Crystal, Symmetry, observed, Functional, Remark, Result
tetragonal Ca3Ga2O6, No. 139, -, HSE, -, "computed smallest direct band-gap energy Eg,dir 4.18 eV; computed band gap with SOC 3.29 eV; ρ_calc 4.382 g/cc; E_hull (compound itself excluded from the hull) 86 meV per atom"
pyrite-type MgSe2, -, -, HSE, -, "computed smallest direct band-gap energy Eg,dir 2.83 eV; computed band gap with SOC 2.62 eV"
tetragonal silver indium sulfide, -, "band gap 1.87 eV (chalcopyrite, direct)", HSE, -, "computed smallest direct band-gap energy Eg,dir 1.47 eV; computed band gap with SOC 1.46 eV"
tetragonal Ca2MnF6, No. 136, -, r2SCAN+U, -, "computed smallest direct band-gap energy Eg,dir 4.43 eV"
tetragonal Ag2GaBSe4, No. 82, -, HSE, -, "computed smallest direct band-gap energy Eg,dir 1.99 eV"
monoclinic CuAlMo2O8, No. 15, -, HSE, -, "computed smallest direct band-gap energy Eg,dir 1.54 eV; computed band gap with SOC 1.31 eV"
monoclinic CdZr(PO4)2, No. 12, -, HSE, -, "computed smallest direct band-gap energy Eg,dir 5.80 eV; ρ_calc 4.06 g/cc; E_hull (compound itself excluded from the hull) 35 meV per atom"
monoclinic SiI2Cl, No. 12, -, HSE, -, "computed smallest direct band-gap energy Eg,dir 4.35 eV"
NaFeAlH6, P312, -, HSE, -, "computed smallest direct band-gap energy Eg,dir 3.51 eV"
half-Heusler LiMgSb, No. 216, -, HSE, -, "computed smallest direct band-gap energy Eg,dir 2.18 eV; computed band gap with SOC 1.26 eV"
orthorhombic SrV2O5, No. 59, -, HSE, -, "computed smallest direct band-gap energy Eg,dir 3.37 eV; ρ_calc 4.15 g/cc; E_hull (compound itself excluded from the hull) -14 meV per atom"
tetragonal Mg2TeSe, No. 115, -, HSE, -, "computed smallest direct band-gap energy Eg,dir 2.82 eV; computed band gap with SOC 2.56 eV"
orthorhombic fluorine, No. 64, -, HSE, -, "computed smallest direct band-gap energy Eg,dir 6.17 eV"
orthorhombic vanadium monoxide, No. 59, VO (Fm-3m): density 5.5 g/cm³, HSE, -, "computed smallest direct band-gap energy Eg,dir 3.59 eV; ρ_calc 5.64 g/cc; E_hull (compound itself excluded from the hull) -39 meV per atom"
orthorhombic BaHgS2, No. 26, density 5.92 g/cm³ (measured density), r2SCANh, -, "computed smallest direct band-gap energy Eg,dir 2.06 eV; computed band gap with SOC 1.99 eV; ρ_calc 5.88 g/cc; E_hull (compound itself excluded from the hull) -32 meV per atom"
Ruddlesden-Popper Ca3Ti2O7, -, "band gap 3.94 eV (single crystal, 300 K, optical absorption), density 3.75 g/cm³ (annealed at 1200 C)", r2SCANh, -, "computed smallest direct band-gap energy Eg,dir 3.81 eV; ρ_calc 3.84 g/cc; E_hull (compound itself excluded from the hull) 10 meV per atom"
orthorhombic Ti3GeO8, No. 65, -, HSE, -, "computed smallest direct band-gap energy Eg,dir 3.14 eV"
orthorhombic KEr2CuSe4, No. 63, -, HSE, 4f levels left out, "computed smallest direct band-gap energy Eg,dir 1.97 eV"
orthorhombic Cu2MgSiSe4, No. 31, -, HSE, -, "computed smallest direct band-gap energy Eg,dir 2.10 eV; computed band gap with SOC 2.07 eV"
tetragonal Zn4BeS5, No. 82, -, HSE, -, "computed smallest direct band-gap energy Eg,dir 3.88 eV"
MgHg3S4, P-43m, -, HSE, -, "computed smallest direct band-gap energy Eg,dir 1.37 eV; computed band gap with SOC 1.36 eV"
LiVP2Se6, C2, -, r2SCAN+rVV10, -, "computed smallest direct band-gap energy Eg,dir 0.31 eV"
rhombohedral Al4C3, R-3m, -, HSE, -, "computed smallest direct band-gap energy Eg,dir 2.90 eV"
gadolinium aluminate perovskite, No. 62, optical gap 7.08 eV (host exciton energy), HSE, -, "computed smallest direct band-gap energy Eg,dir 6.83 eV"